First-principles data

Crystal; Space group; System; observed; Method; Remark; Result
PbCdSSe; P3m1; -; -; PET-MAD-S 1.6 (machine-learned potential); -; volume per atom 24.9 Å^3/atom
MnVO4 (manganese vanadium oxide); Pmn2_1; point defect v_Mn⁰, 24-site supercell; -; PBE; -; "density of electronic states g(E) within roughly 0.4 eV on either side of the Fermi level 0.254 states/eV per atom; spin polarization near the Fermi level 47.00 %; total spin moment per cell 8.999 μB; largest single-site spin moment (m_max) 2.297 μB"
Ba2CaMoO6 (barium calcium molybdenum oxide); I4/m; -; a = 5.901, c = 8.393 Å (tetragonal tilted double perovskite (a0a0c-), 10 K, TOF neutron powder diffraction); r2SCAN; -; "cell parameter a 5.917 angstrom; c lattice constant 8.429 angstrom"
Fe-Ni compound FeNi2; I4/mmm; -; -; SevenNet-l3i5 (machine-learned potential); -; enthalpy of formation -0.06 eV per atom
Cd2HgZn2S5 (cadmium mercury zinc sulfide); R3m; point defect Cu_Zn (site 2 of 2), 1-in-8 replacement; -; r²SCAN+D3(BJ); doubtful: it includes the strain energy of another functional's geometry; ΔE_sub 1.96 eV
HfSe2 (hafnium selenide); -; two-dimensional (2D) nanosheet; -; HSEsol; -; calculated band gap E_g 1.11 eV
ZnAl; R-3m; neutral Zn-on-Al antisite, 50-atom cell; -; LDA; doubtful: the k-mesh, or the interpolation on it, may be too coarse; density of electronic states g(E) within roughly 0.4 eV on either side of the Fermi level 0.307 states/eV per atom
CaBe2Ge2 (calcium beryllium germanide); Cmme; point defect Ni_Be (4-fold site), 1-in-12 replacement; -; PBE; -; density of electronic states g(E) within roughly 0.4 eV on either side of the Fermi level 0.234 states/eV per atom
ordered Zr0.5Ti0.5O2; P2/c; (0 0 1) facet, film 12.7 angstroms in thickness; -; PBEsol; -; CBM depth below vacuum 3.86 eV
GaP; I-4m2; under +1.2% of biaxial strain in the (001) plane; -; PBE; -; "cell parameter a 3.938 angstrom; c lattice constant 5.448 angstrom"
ordered Sb2Se0.5Te2.5; C2/m; -; -; r²SCAN+D3(BJ); -; mean interlayer distance 10.25 angstrom
Ni-Cu-Al compound NiCu2Al3; P2/m; point defect Li_Ni, 1-in-4 replacement; -; r2SCAN; doubtful: it includes the strain energy of another functional's geometry; ΔE_sub 1.28 eV
Pt-Ni-Al compound PtNiAl3; P3m1; point defect Mn_Ni, 1-in-6 replacement; -; LDA; -; "density of electronic states g(E) within roughly 0.4 eV on either side of the Fermi level 0.327 states/eV per atom; spin polarization near the Fermi level -21.18 %; total spin moment per cell 2.478 μB; largest single-site spin moment (m_max) 2.463 μB"
ordered In0.75Ga0.25S; P3m1; point defect Pb_In (site 3 of 3), 1-in-12 replacement; -; r²SCAN+rVV10; -; "calculated max. energy gap near E_F 0.464 eV; calculated E_LUMO − E_HOMO 0.000 eV"
YSc2In2N5; Imm2; (010) surface, 6.9 Å film; -; PW91; doubtful: it includes the strain energy of another functional's geometry; surface formation energy 0.85 J m⁻²
MgSSnTe; R3m; (11-20) facet, film 14.2 angstroms in thickness; -; PBE; -; CBM depth below vacuum 3.51 eV
W2AlN; P63/mmc; neutral Al vacancy, 32-atom cell; -; r2SCAN; -; density of electronic states g(E) within roughly 0.4 eV on either side of the Fermi level 0.480 states/eV per atom
matlockite (PbFCl); P4/nmm; (100) surface, 6.1 Å film; -; PBEsol; -; CBM depth below vacuum 2.97 eV
LiAuF6; R-3; (10-10) surface, 4.3 Å film; -; PBEsol; -; valence band maximum below the vacuum level 7.89 eV
LiPSeTe3Zn; P1; -; -; rev-vdW-DF2; doubtful: the cells may differ in a second way, such as a distortion that only some of them made, so their differences needn't come from the stated change; hole effective mass (harmonic mean over directions) 0.314 m_0
Cu2IN; C2; -; -; PBEsol; -; enthalpy of formation 0.28 eV per atom
zinc-blende AlP; -; -; -; GFN1-xTB (tight binding); -; volume per atom 21.5 Å^3/atom
CLaLi3Se; P3m1; (11-20) facet, film 10.1 angstroms in thickness; -; AM05; -; CBM depth below vacuum 1.34 eV
Cl3In4N3; Cm; (0 1 0) facet, film 7.6 angstroms in thickness; -; PBEsol; -; calculated band gap E_g 0.24 eV